Simulation summary

[DFT (LDA)] Ni3TeO6-type ScMn2SbO6 (remark: not the ground state; doubtful: it includes the strain energy of another functional's geometry): enthalpy of formation = -2.10 eV atom⁻¹
[DFT (PBE)] Be2Zn3Se2Te3 in R3m: Debye temperature from elastic constants = 266.0 K
[DFT (LDA)] W3VS8 in P-6m2 (remark: doubtful: it includes the strain energy of another functional's geometry): enthalpy of formation = -1.12 eV atom⁻¹
[PET-OMAD-S (machine-learned potential)] Sc2In2AlN5 in R3m, -2.25% uniaxial strain along [0001]: total energy per atom referenced to zero strain = 6.559 meV/atom, uniaxial normal stress (compression negative) = -8.290 GPa
[MACE-MPA-0 (machine-learned potential)] SrAl2ZrO6 in Imm2, biaxial ε_∥ = -0.8%, (001) plane: atomic volume = 10.5 Å³/atom
[PBE+U] Na2Li3NiF8 in C2/m: magnetic moment = 0.21 μB/atom
[B3LYP] RbKNb2O6 in P4/mmm, +1.6% uniaxial deformation along [001], cell otherwise fixed: computed smallest direct gap = 3.163 eV
[optB88-vdW] post-perovskite CaIrO3, under 4 GPa pressure: atomic volume = 11.3 Å³/atom [lab value: CaIrO3 (Cmcm) at ambient pressure: volume 11.34 Å³/atom (diffraction)]
[rigid-ion Morse (force field)] high-temperature clinoenstatite (MgSiO3), -2% axial strain in the [010] direction: atomic volume = 10.9 Å³/atom [lab value: unstrained MgSiO3 (Pbca): volume 10.39 Å³/atom (diffraction)]
[PBE+D3(BJ)] VSnTe4 in P3m1, ferromagnetic configuration: atomic volume = 27.7 Å³/atom
[DFT (LDA)] LiBS2 in P3m1, -1% uniaxial strain along [0001]: static ε_r = 11.8
[r²SCAN+D3(BJ)] Al2B4N5P in P3m1, at 6 GPa: volume strain ε_V = -14.10 %